First-principles data

Crystal	Space group	System	Theory	Remark	Result	experimental value
Mo (molybdenum)	-	(110) facet, 4.5 Å film	DFT-PBE	-	γ_surf 2.71 J/m²	Mo (bcc, Im-3m): mean surface energy 2.2 J/m²
W₃GeSi₅	Cm	-	DFT-PBE	-	density of electronic states g(E) within roughly 0.4 eV on either side of the Fermi level 0.151 states/eV per atom	-
LaRu₂Si₂	I4/mmm	(100) facet, 8.4 Å film	DFT-PBEsol	-	γ_surf 2.18 J/m²	-
TaSiC2	P3m1	-	DFT-r2SCAN	-	density of electronic states g(E) within roughly 0.4 eV on either side of the Fermi level 0.389 states/eV per atom	-
SnSSe	C2	Ti substituting for Sn (next to 2 S and 4 Se), 1 in 8	PBE0	-	calculated maximum gap around the Fermi energy 1.805 eV; calculated HOMO-LUMO energy gap ΔE_HL 1.805 eV	SnSSe (alloy, P-3m1): band gap 1.59 eV (nanostructure, diffuse reflectance)
TiS₂ (titanium(IV) sulfide)	P6₃/mmc	free-standing 2D crystal, 3 layers	rVV10	-	electron affinity 6.23 eV	-
Al₂Cu	Immm	(110) facet, 11.3 Å film	EAM (force field)	-	γ_surf 1.17 J/m²	-
HCdOCl	P6₃mc	-	DFT-PBEsol	-	cell volume per atom 14.8 Å^3/atom	volume 14.87 Å³/atom (diffraction)
TaNi2	I4/mmm	-	DFT-PBEsol	-	cell volume per atom 12.8 Å^3/atom	volume 13.23 Å³/atom (diffraction)
Sn₄S₃Se₅	Pm	-	PET-OMAD-S+D3(BJ) (machine-learned potential)	-	bulk modulus K 43 GPa	-
Mg₄SnGeSi₂N₈	P1	-	DFT (LDA)	doubtful: it includes the strain energy of another functional's geometry	formation enthalpy -1.11 eV/atom	-
FeCoNi	I4mm	(100) facet, 6.1 Å film	BLYP	-	density of electronic states g(E) within roughly 0.2 eV on either side of the Fermi level 0.995 states/eV per atom; spin polarization P close to the Fermi level -67.98 %; largest local magnetic moment (spin contribution) 2.949 μ_B	-
Li4SeS	P4/mmm	-	MACE-MPA-0 (machine-learned potential)	-	cell volume per atom 17.0 Å^3/atom	-
zirconium sulfocarbide MAX phase	-	(11-20) facet, 8.5 Å film	DFT-r2SCAN	-	electron work function 3.07 eV	-
In₃GaAl₂P₆	P3m1	V_In (q = 0) (site 1 of 3), 36-atom cell	PBE0	doubtful	calculated maximum gap around the Fermi energy 0.427 eV; total spin magnetic moment of the cell 1 μ_B	-
La₂CuAl₇	P4mm	-	rVV10	-	density of electronic states g(E) within roughly 0.4 eV on either side of the Fermi level 0.393 states/eV per atom	-